| compound | symmetry | system | theory | remark | result | lab value |
|---|---|---|---|---|---|---|
| CuGaBr4 | P2/m | sheet, 3 ML | PBE+D3(BJ) | - | electron affinity (EA) 4.87 eV | - |
| Ba4Ti2PtO10 | Cmce | K atom occupying a Ba lattice site (9-fold site), site fraction 1/8 | SevenNet-l3i5 (machine-learned potential) | - | substitution energy 3.15 eV | - |
| beta-lithium phosphate | - | neutral P monovacancy, 32-atom simulation cell | HSE06@PBE | - | theoretical largest energy gap near the Fermi level 3.051 eV; theoretical E_gap (HOMO-LUMO) 2.631 eV; total spin magnetic moment of the cell 5 μB; largest on-site spin moment 0.821 μB | undoped Li3PO4 (Pnma): optical gap 8.16 eV (single crystal, 293 K, optical absorption edge at K = 100 cm-1) |
| TaNbSn4Se12 | - | sheet | PBE+rVV10L | doubtful: it includes the strain energy of another functional's geometry | heat of formation -0.40 eV/atom | - |
| chalcopyrite MgSnAs2 | I-42d | In atom occupying a Sn lattice site, site fraction 1/8 | MACE-MPA-0 (machine-learned potential) | - | substitution energy -0.15 eV | - |
| CdCr2S4 | I41/amd | Bi substituting for Cd, 1 in 4 | BLYP | doubtful: the moment doesn't fit the electron count, so bands are partly filled on this k-mesh | theoretical largest energy gap near the Fermi level 0.213 eV; theoretical E_gap (HOMO-LUMO) 0.000 eV | undoped CdCr2S4 (spinel, Fd-3m): optical gap 1.6 eV (300 K, approximate) |
| NbW2MoS8 | P3m1 | neutral S monovacancy (site 7 of 8), 36-atom simulation cell | rev-vdW-DF2 | - | mean density of states in a window of roughly ±0.4 eV centred on EF 0.251 states/eV per atom | - |
| chromium sulfide bromide (CrSBr) | - | sheet | HSE06 hybrid DFT | - | E_vac − E_VBM 6.91 eV | - |
| BaMn2P2 | - | (101) film, about 7 Å thick | DFT (PBEsol) | - | net magnetization 0.85 μB per atom | - |
| δ-titanium hydride | Fm-3m | (110) slab, t_film = 13.9 Å | r2SCAN meta-GGA | - | theoretical E_gap 0.00 eV | bulk TiH2 (Fm-3m): band gap 0 eV (metallic, no gap) |
| MgCdZnTe3 | P3m1 | neutral antisite Zn on the Cd sublattice, vs. pure elements, 24 atoms/cell | DFT-LDA | doubtful: it includes the strain energy of another functional's geometry | defect formation energy 0.11 eV | - |
| rutile VO2 | P42/mnm | (100) surface, 4.6 Å film | DFT (PBE) | - | mean density of states in a window of roughly ±0.2 eV centred on EF 0.410 states/eV per atom; spin polarization near EF 99.51 %; largest on-site spin moment 1.039 μB | - |
| Hf2ZrTi2N5 | R-3m | - | SCAN | - | mean density of states in a window of roughly ±0.4 eV centred on EF 0.348 states/eV per atom | - |
| In3As2Sb | Pm | Cd substituting for In (site 3 of 6), 1 in 12 | DFT (PBE) | - | substitution energy 0.50 eV | - |
| NbWMo2S8 | P3m1 | neutral Mo monovacancy (site 1 of 2), 36-atom simulation cell | PBE+D3(BJ) | - | mean density of states in a window of roughly ±0.4 eV centred on EF 0.412 states/eV per atom | - |
| nickel diselenide (NiSe2) | Pa-3 | S atom occupying a Se lattice site, site fraction 1/16 | DFT (PBEsol) | - | lattice parameter along the a axis 5.812 Å; average bond length at the dopant site (4 nearest neighbors) 2.356 Å; change in average atomic volume -0.998 % | - |